DFT results

- elemental silver (Ag): LAK V/N 19.4 Å³/atom; vs measured: volume 16.87 Å³/atom (diffraction)
- ZnGaAlO4 [Imma]: MACE-MPA-0+D3(BJ) (machine-learned potential) V/N 10.1 Å³/atom
- double perovskite Cs2AgSbCl6 [Fm-3m]: PBE+D3 V/N 31.3 Å³/atom; vs measured: volume 30.32 Å³/atom (213 K, diffraction)
- Pb3CdS4 [R-3m]: GGA-PBE V/N 25.8 Å³/atom
- TiMoCo [Ima2]: PET-OMAD-S (machine-learned potential) V/N 13.7 Å³/atom
- Si2CSn [I-42d]: MACE-MPA-0 (machine-learned potential) V/N 17.1 Å³/atom
- gallium(III) phosphide (GaP): PET-OMat-S (machine-learned potential) V/N 20.9 Å³/atom; vs measured: volume 20.24 Å³/atom (diffraction)
- 2H delafossite copper(I) gallium oxide: GGA-PBE V/N 11.4 Å³/atom; vs measured: CuGaO2 (R-3m): volume 11.32 Å³/atom (diffraction)